Computed values

According to PBEsol, LaCeCu2Ge2 (space group P-6m2, #187) has a ρ_calc of 7.464 g/cm3, an average distance from each atom to its closest neighbor of 2.674 angstrom, a unit cell dimension a of 4.256 angstrom, a c of 15.64 angstrom and an average Ge-site bond length (3 nearest neighbors) of 2.457 angstrom.
At the r2SCAN level, Hf3Ta4N7 (space group C2/m) shows a ρ_calc of 14.45 g/cm3, an average distance from each atom to its closest neighbor of 2.196 angstrom, a unit cell dimension a of 10.32 angstrom, a unit-cell parameter b of 3.128 angstrom, a c of 9.689 angstrom and a lattice parameter β (conventional cell) of 93.78 degrees.
According to r²SCAN+rVV10, WV3S2Se6 (space group P3m1, #156) has a ρ_calc of 6.078 g/cm3, an average distance from each atom to its closest neighbor of 2.459 angstrom, a unit cell dimension a of 3.289 angstrom, a c of 25.50 angstrom and an average V-site bond length (6 nearest neighbors) of 2.450 angstrom.
According to PBEsol, Ti2MnAu9 (space group P4/mmm, #123) has a ρ_calc of 15.85 g/cm3, a unit cell dimension a of 4.047 angstrom and an average Ti-site bond length (12 nearest neighbors) of 2.877 angstrom.
At the HSE06 level, TiSiO4 (space group F-43m) shows a ρ_calc of 1.908 g/cm3, an average distance from each atom to its closest neighbor of 1.646 angstrom, a unit cell dimension a of 7.869 angstrom and an average Ti-site bond length (4 nearest neighbors) of 1.790 angstrom.
According to r²SCAN+rVV10, TiSi2C3 (space group P3m1) has a ρ_calc of 3.662 g/cm3, an average distance from each atom to its closest neighbor of 1.839 angstrom, a unit cell dimension a of 2.782 angstrom, a c of 9.477 angstrom and an average Ti-site bond length (7 nearest neighbors) of 2.676 angstrom.
According to PBEsol, BiCuO2 (space group R-3m) has a ρ_calc of 7.412 g/cm3, an average distance from each atom to its closest neighbor of 1.943 angstrom, a unit cell dimension a of 3.709 angstrom, a c of 17.18 angstrom and an average Bi-site bond length (6 nearest neighbors) of 2.394 angstrom.
At the PBEsol level, Ni2MnFe (space group P4/mmm, #123) shows a ρ_calc of 8.865 g/cm3 and an average distance from each atom to its closest neighbor of 2.457 angstrom.
At the PBEsol level, Co3Pt2PdNi2 (space group Pmmm, #47) shows a ρ_calc of 13.41 g/cm3, an average distance from each atom to its closest neighbor of 2.539 angstrom, a unit cell dimension a of 3.629 angstrom, a unit-cell parameter b of 3.667 angstrom, a c of 7.360 angstrom and an average Co-site bond length (12 nearest neighbors) of 2.574 angstrom.
According to r2SCAN, AgCu2Sn5 (space group Cm, #8) has a ρ_calc of 7.812 g/cm3, an average distance from each atom to its closest neighbor of 2.797 angstrom, a unit cell dimension a of 8.355 angstrom, a unit-cell parameter b of 3.242 angstrom, a c of 13.17 angstrom and a lattice parameter β (conventional cell) of 99.21 degrees.
At the PBEsol level, Zn3MnO4 (space group Pmmm) shows a ρ_calc of 6.583 g/cm3, an average distance from each atom to its closest neighbor of 2.134 angstrom, a unit cell dimension a of 3.020 angstrom, a unit-cell parameter b of 4.329 angstrom, a c of 6.078 angstrom and an average Zn-site bond length (6 nearest neighbors) of 2.145 angstrom.
Measurements on CuZr (Pm-3m) find a = 3.262 Å (experimental value quoted from Pearson's handbook). Measurements on CuZr (amorphous) find a density of 7.404 g/cm³. At the PBEsol level, CuZr (space group Pm-3m) shows a ρ_calc of 7.650 g/cm3, an average distance from each atom to its closest neighbor of 2.794 angstrom, a unit cell dimension a of 3.227 angstrom and a closest interatomic contact involving copper of 2.794 angstrom.
At the r2SCAN level, In8P3Sb5 (space group Cm, #8) (Cm ordering, 42% unlike pairs) shows a ρ_calc of 5.361 g/cm3, an average distance from each atom to its closest neighbor of 2.678 angstrom, a unit cell dimension a of 14.77 angstrom, a unit-cell parameter b of 4.465 angstrom, a c of 15.46 angstrom and a lattice parameter β (conventional cell) of 100.2 degrees.
At the r2SCAN level, Mg4PdAg2 (space group R-3m, #166) shows a ρ_calc of 5.204 g/cm3, an average distance from each atom to its closest neighbor of 2.769 angstrom, a unit cell dimension a of 4.566 angstrom, a c of 22.23 angstrom and an average Ag-site bond length (11 nearest neighbors) of 2.898 angstrom.
According to r2SCAN, PtPdAuGa (space group P4mm, #99) has a ρ_calc of 15.36 g/cm3, an average distance from each atom to its closest neighbor of 2.664 angstrom, a unit cell dimension a of 2.922 angstrom, a c of 7.194 angstrom and an average Au-site bond length (12 nearest neighbors) of 2.905 angstrom.
According to HSE06+D3, CBr3F3Ge (space group C2/m, #12) has a ρ_calc of 3.019 g/cm3, an average distance from each atom to its closest neighbor of 1.774 angstrom, a unit cell dimension a of 12.57 angstrom, a unit-cell parameter b of 9.701 angstrom, a c of 6.878 angstrom and a lattice parameter β (conventional cell) of 90.96 degrees.
According to PBEsol, Mg2GdPd (space group I4/mmm, #139) has a ρ_calc of 6.462 g/cm3, an average distance from each atom to its closest neighbor of 2.967 angstrom, a unit cell dimension a of 4.941 angstrom, a c of 6.573 angstrom and an average Pd-site bond length (8 nearest neighbors) of 2.967 angstrom.
At the r2SCAN level, RuNi3Ag3Al (space group R3m) shows a ρ_calc of 9.381 g/cm3, an average distance from each atom to its closest neighbor of 2.547 angstrom, a unit cell dimension a of 4.272 angstrom, a c of 21.09 angstrom and an average Ag-site bond length (14 nearest neighbors) of 2.796 angstrom.
According to PBEsol, Nb4FeIr3 (space group I4/mmm, #139) has a ρ_calc of 13.74 g/cm3, an average distance from each atom to its closest neighbor of 2.728 angstrom, a unit cell dimension a of 4.022 angstrom, a c of 15.01 angstrom and an average Nb-site bond length (14 nearest neighbors) of 2.920 angstrom.
At the PBEsol level, FeIn2 (space group Fddd, #70) (remark: not the ground state) shows a ρ_calc of 8.713 g/cm3, an average distance from each atom to its closest neighbor of 2.732 angstrom, a unit cell dimension a of 5.304 angstrom, a unit-cell parameter b of 8.877 angstrom, a c of 9.245 angstrom and an average Fe-site bond length (10 nearest neighbors) of 2.899 angstrom.
Experiment gives Sb2O3 (phase not stated) a density of 5.75 g/cm³ (powder). At the r2SCAN level, antimony trioxide (space group P-421c, #114) shows a ρ_calc of 5.599 g/cm3, an average distance from each atom to its closest neighbor of 1.994 angstrom, a unit cell dimension a of 7.974 angstrom, a c of 5.438 angstrom and an average Sb-site bond length (5 nearest neighbors) of 2.305 angstrom.
At the r²SCAN+D3(BJ) level, C4H8N2S4 (space group C2/m, #12) shows a ρ_calc of 1.426 g/cm3, an average distance from each atom to its closest neighbor of 1.242 angstrom, a unit cell dimension a of 9.960 angstrom, a unit-cell parameter b of 12.37 angstrom, a c of 4.131 angstrom and a lattice parameter β (conventional cell) of 103.6 degrees.
According to r2SCAN, Nb6CoPt (space group Pm-3, #200) has a ρ_calc of 10.02 g/cm3, an average distance from each atom to its closest neighbor of 2.620 angstrom, a unit cell dimension a of 5.124 angstrom and an average Pt-site bond length (12 nearest neighbors) of 2.870 angstrom.
In the lab, GeO2 (phase not stated) shows a density of 4.228 g/cm³ (given as specific gravity). At the PBEsol level, germanium dioxide (space group P21, #4) shows a ρ_calc of 3.549 g/cm3, a unit cell dimension a of 5.034 angstrom, a unit-cell parameter b of 8.624 angstrom, a c of 5.164 angstrom and a lattice parameter β (conventional cell) of 119.1 degrees.
At the r2SCAN level, In4AsSb3 (space group Fmm2) shows a ρ_calc of 5.575 g/cm3 and an average distance from each atom to its closest neighbor of 2.733 angstrom.
According to r2SCAN, BaZnGa2In (space group I-4m2, #119) has a ρ_calc of 6.387 g/cm3, an average distance from each atom to its closest neighbor of 2.839 angstrom, a unit cell dimension a of 4.579 angstrom, a c of 11.33 angstrom and an average In-site bond length (4 nearest neighbors) of 2.756 angstrom.
Experiment gives U3Si (ε, tetragonal, I4/mcm) a density of 15.57 g/cm³ (298 K). At the r2SCAN level, triuranium silicide (space group I4/mmm, #139) shows a ρ_calc of 16.28 g/cm3, an average distance from each atom to its closest neighbor of 2.864 angstrom, a unit cell dimension a of 5.970 angstrom, a c of 8.497 angstrom and a closest interatomic contact involving uranium of 2.780 angstrom.
At the r2SCAN level, TiTa2Nb4 (space group C2/m) shows a ρ_calc of 10.37 g/cm3, an average distance from each atom to its closest neighbor of 2.787 angstrom, a unit cell dimension a of 10.19 angstrom, a unit-cell parameter b of 3.312 angstrom, a c of 7.521 angstrom and a lattice parameter β (conventional cell) of 99.50 degrees.
At the r²SCAN+D3(BJ) level, BiIn2ScTe6 (space group Cm, #8) shows a ρ_calc of 6.401 g/cm3, an average distance from each atom to its closest neighbor of 2.907 angstrom, a unit cell dimension a of 20.84 angstrom, a unit-cell parameter b of 4.229 angstrom, a c of 7.442 angstrom and a lattice parameter β (conventional cell) of 98.84 degrees.
According to r2SCAN, Ir3GaC (space group Pm-3m, #221) has a ρ_calc of 16.32 g/cm3, an average distance from each atom to its closest neighbor of 2.199 angstrom, a unit cell dimension a of 4.061 angstrom and an average Ir-site bond length (2 nearest neighbors) of 2.031 angstrom.
According to PBEsol, Li2PdSe2 (space group Cmc21, #36) has a ρ_calc of 5.143 g/cm3, an average distance from each atom to its closest neighbor of 2.537 angstrom, a unit cell dimension a of 3.670 angstrom, a unit-cell parameter b of 9.237 angstrom, a c of 10.60 angstrom and a d_avg (Li site to first-shell neighbours) of 2.829 angstrom.
According to r2SCAN, Pd7Cd (space group Fm-3m, #225) (+1.2% equibiaxial strain in (110)) has a ρ_calc of 11.45 g/cm3, an average distance from each atom to its closest neighbor of 2.758 angstrom, a shortest Cd–neighbor distance in the first coordination shell of 2.758 angstrom, a largest Cd–ligand distance in the first coordination shell of 2.823 angstrom and a lattice strain perpendicular to the (110) planes of -1.156 %.